Within PBE, ordered In0.5Ga1.5O3 in R3, rhombohedral (-1.2% uniaxial strain along [0001]) is found to have a wavenumber of the lowest-lying optical phonon at the Brillouin zone centre (negative if imaginary) of 134.0 1/cm.
Within PBEsol, ordered Mg0.75Zn0.25O in R-3m, rhombohedral (-0.75% biaxial strain in the (10-10) plane) is found to have an E_strain of 1.394 meV atom⁻¹.
Within WC, NbSiC2 in P3m1, trigonal is found to have a near-Fermi-level density of states (DOS, window half-width ≈ 0.4 eV) of 0.324 states/eV per atom.
Within r²SCAN, MnHfSr2O6 in P4/mmm, tetragonal (at 20 GPa) (remark: not the ground state) is found to have a largest local spin magnetic moment μ_spin of 2.703 μB.
Experiment gives unstrained GaN (P63mc) a band gap of 3.4 eV (bulk). Within HSE06@PBE, wurtzite gallium nitride (+1.2% uniaxial strain along [1-100]) is found to have a calculated band gap Eg of 3.13 eV.
CdZnTe2 in P3m1 was studied in PET-OMat-S (machine-learned potential), where its elastic modulus C44 equals 14.56 GPa, its Poisson's ratio νH in the Hill approximation equals 0.307, its longitudinal sound speed in the polycrystalline material equals 3.295 km s⁻¹, its transverse elastic wave velocity in the polycrystal equals 1.740 km s⁻¹ and its Debye temperature from elastic constants equals 180.8 K.
A 2D sheet of SnGeSb4Te8 (+2% uniaxial strain along a shortest lattice vector) was studied in rev-vdW-DF2, where its ionisation energy equals 4.87 eV.
Within PBE, Zn5Ge in R32, rhombohedral is found to have a cell parameter a of 4.491 Å, a unit-cell parameter c of 17.46 Å, a D_calc of 6.527 g/cm³, an average nearest-neighbor distance ⟨dNN⟩ of 2.620 Å, a shortest Ge nearest-neighbour distance of 2.666 Å and a maximum distance from Ge to its first-shell neighbors of 2.666 Å.
NiAg4O3 in C2/c, monoclinic was studied in r²SCAN, where its net spin moment equals 0.00 Bohr magnetons per atom.
HfPtS4 in P2/m (-1.6% uniaxial strain along [001]) was studied in LDA, where its effective mass of electrons equals 0.43 mₑ.
Within PBEsol, Ti2ZrHfSe8 in Pmm2, orthorhombic is found to have a cell parameter a of 5.171 Å, a unit-cell parameter b of 5.172 Å, a unit-cell parameter c of 10.50 Å, a D_calc of 5.897 g/cm³, an average nearest-neighbor distance ⟨dNN⟩ of 2.540 Å and a shortest Se nearest-neighbour distance of 2.472 Å.
Measurements on HgTe (F-43m) find a band gap of 0 eV (a semimetal, at an unstated temperature). B2 mercury telluride was studied in WC, where its calculated band gap Eg equals 0.00 eV.
Within WC, Cu2Co in Fm-3m, cubic is found to have a near-Fermi-level density of states (DOS, window half-width ≈ 0.2 eV) of 1.732 states/eV per atom, a spin polarization P close to the Fermi level of -78.12 %, an elastic modulus C11 of 152.4 GPa, an elastic modulus C12 of 141.3 GPa, an elastic modulus C44 of -3.16 GPa and a largest local spin magnetic moment μ_spin of 1.411 μB.
Within mBJ, GaInY2O6 in P-6m2, hexagonal (at 6 GPa) is found to have an effective mass of electrons of 0.54 mₑ.
Within PBEsol, NiIr2Mo2Si4 in P3m1, trigonal (on the lattice of Mo2Co2NiSi4) is found to have a calculated band gap Eg of 0.00 eV.
Within PBEsol, MoNbZrN3 in P21/m, monoclinic (+2% uniaxial strain along [001]) is found to have a maximum distance from N to its first-shell neighbors of 2.250 Å and an average strain perpendicular to the loading direction of -0.483 %.
PbZnTa2 in Pmmm, orthorhombic was studied in PBE (remark: without LO-TO splitting), where its highest Γ-point phonon frequency equals 177 1/cm.
In the lab, LiNbO3 (R3c) shows a shear modulus of 68 GPa, a Young's modulus of 170 GPa, a C11 of 203 GPa (single crystal, constant field), a C12 of 53 GPa (single crystal), a C13 of 75 GPa (single crystal) and a C33 of 241.3 GPa (single crystal, congruent composition). Within PBEsol, rhombohedral lithium niobate in R3c, rhombohedral is found to have a shear modulus (VRH average) of 66.79 GPa, a Hill-averaged Young's modulus of 168.1 GPa, an elastic modulus C11 of 201.9 GPa, an elastic modulus C12 of 61.36 GPa, an elastic modulus C13 of 70.98 GPa and an elastic modulus C33 of 236.4 GPa.
Within PBEsol+D3, β-silicon nitride in P63/m, hexagonal (started as P63) is found to have an energy difference ΔE with respect to the P63/m phase of 0.00 meV atom⁻¹.
Experiment gives unstrained Ni5Y (Haucke compound, P6/mmm) a band gap of 0 eV (a metal, no gap). Ni5Y in P6/mmm, hexagonal (+1% biaxial strain in the (0001) plane) was studied in WC, where its calculated band gap Eg equals 0.00 eV.
Pt5Ni3 in Cmm2 was studied in EAM (force field), where its average volume per atom equals 13.3 Å3/atom.
KLaHf2O6 in Amm2 (started as Amm2) was studied in MACE-MPA-0 (machine-learned potential), where its ΔEf equals -3.45 eV per atom.
Within SevenNet-0 (machine-learned potential), ordered Sc0.8Al0.2N in I4/mmm, tetragonal is found to have a ΔEf of -1.76 eV per atom.
Within PBEsol, Ru2CoSi6 in P-3m1, trigonal is found to have a ΔEf of -0.41 eV per atom.